DFT results

Task: estimate the DFT-PBEsol result for AgAuSc2O4 in P-6m2, No. 187.
Answer: computed direct band gap 1.959 eV

Q: What does DFT-HSE06 give for LuInGa2O6 in P-3m1, No. 164?
A: The computed direct band gap is 3.867 eV.

Task: estimate the TASK result for Sc2AlIn3N6 in C2/m, No. 12 ([100]–[010] shear strain: +1.12%).
Answer: computed direct band gap 3.432 eV

Q: What does HSE06@PBE give for GaAl2P3 in Cmc2_1, No. 36 (Cmc21 ordering, 33% unlike pairs)?
A: The computed direct band gap is 2.549 eV.

Task: estimate the B3LYP result for Ruddlesden-Popper Sr2SnO4 in I4/mmm (+2% biaxial strain in the (100) plane, other dimensions held).
Answer: computed direct band gap 4.861 eV
Experimentally, unstrained Sr2SnO4 (Cmce) has an optical gap of 4.6 eV (roughly, at an unstated temperature, by optical absorption).

Task: estimate the PBEsol+D3 result for ZnO in P6_3/mmc, No. 194.
Answer: computed direct band gap 0.645 eV
Experiment gives ZnO (wurtzite, P63mc) a band gap of 3.37 eV (bulk).

Task: estimate the GW (G₀W₀@PBE) result for ordered Rb0.5Na0.5HO in Pm, No. 6.
Answer: computed direct band gap 5.249 eV

Q: What does GW (G₀W₀@LDA) give for HfSiO4 in Cmmm, No. 65?
A: The computed direct band gap is 4.115 eV.

Q: What does GW (G₀W₀@PBE) give for rock-salt RbBr in Fm-3m (+3% biaxial strain in the (110) plane, other dimensions held)?
A: The computed direct band gap is 6.491 eV.
Experimentally, unstrained RbBr (rocksalt, Fm-3m) has a band gap of 7.4 eV.

Q: What does DFT-r2SCAN give for LuAl3N4 in P3m1, No. 156?
A: The computed direct band gap is 3.356 eV.

Q: What does DFT-HSE06 give for ZrSi2O6 in C222, No. 21?
A: The computed direct band gap is 6.979 eV.

Q: What does r2SCAN+D3(BJ) give for Bi2Te3 in R-3m?
A: The computed direct band gap is 0.454 eV.
In experiments on it, the smallest direct gap is 0.18 eV.